Calculated properties

Ga2PAs in P3m1, (11-20) surface, 3.9 Å film; HSE06@PBE; ionization energy: 6.07 eV
cubic indium(III) nitride, (110) slab, t_film = 5.4 Å; PBE; ionization energy: 5.15 eV
rhombohedral InAlPAs in R3m, (11-20) slab, t_film = 10.1 Å; r2SCAN; ionization energy: 5.41 eV
cubic boron arsenide, (110) slab, t_film = 8.5 Å; RPBE; ionization energy: 5.12 eV
rhombohedral In2Al3Sb5 in R3m, (11-20) slab, t_film = 8.9 Å; LDA; ionization energy: 4.94 eV
zinc blende gallium(III) nitride, (110) slab, t_film = 11.3 Å; WC; ionization energy: 5.82 eV; vs experiment: GaN (P63mc): ionisation energy 7.5 eV (p-type; sum of electron affinity and band gap)
orthorhombic zirconium(IV) sulfide (ZrS2) in Pca21, (100) slab, t_film = 12.8 Å; r²SCAN+rVV10; ionization energy: 4.46 eV; vs experiment: ZrS2 (P-3m1): ionisation energy 6.9 eV (single crystal, (001) face, photoemission threshold)
rhombohedral GaAl4PSb4 in R3m, (11-20) slab, t_film = 6.4 Å; PBE; ionization energy: 4.80 eV
hexagonal cadmium sulphide (CdS) in P63/mmc, (11-20) slab, t_film = 7.6 Å; PBE; ionization energy: 6.22 eV; vs experiment: CdS (phase not stated): ionisation energy 7.26 eV (photothreshold)
monoclinic SnPtS2Se2 in Pm, 2D sheet, number of layers: 2; r²SCAN+rVV10 (remark: doubtful); ionization energy: 5.48 eV
tetragonal lithium hydroxide (LiOH) in P4/nmm, 2D sheet, layer count 1; PBE; ionization energy: 4.78 eV
tetragonal BaClBr in P4/nmm, (100) slab, t_film = 12.3 Å; PBEsol; ionization energy: 7.52 eV
monoclinic As4P3Br3 in Cm, 2D sheet, layer count 1; PBE+D3(BJ) (remark: doubtful); ionization energy: 5.32 eV
brucite-type H2CdO2, 2D sheet, number of layers: 4; LDA; ionization energy: 4.44 eV
cubic hafnium orthosilicate (HfSiO4) in F-43m, (110) slab, t_film = 5.8 Å; PBE; ionization energy: 5.27 eV
monoclinic Ge2Si in C2/c, (001) slab, film thickness: 16.2 Å, termination: H; HSE06@PBE; ionization energy: 4.75 eV
monoclinic PbSnO2Cl2 in Pc, 2D sheet, number of layers: 2; optB88-vdW; ionization energy: 7.16 eV
trigonal InGa2ScN4 in P3m1, (11-20) slab, t_film = 6.7 Å; PBEsol; ionization energy: 5.09 eV
cubic magnesia (MgO) in Fm-3m, (110) slab, t_film = 9.0 Å; HSE06@PBE; ionization energy: 6.03 eV; vs experiment: MgO (Fm-3m): ionisation energy 6.7 eV (MIES)
YAlO3 in R-3c, (11-20) surface, 7.9 Å film; LDA; ionization energy: 6.67 eV
trigonal H2NiO2 in P-3m1, 2D sheet, number of layers: 4; rev-vdW-DF2; ionization energy: 2.60 eV
MgZnF4 in P-421m, (100) surface, 9.5 Å film; HSE06@PBE; ionization energy: 10.93 eV
MgAl2H8 in P-3m1, sheet, 1 layer; PBEsol+D3(BJ); ionization energy: 7.74 eV
Ga5AsSb4 in Imm2, (100) surface, 6.5 Å film; PBE; ionization energy: 4.67 eV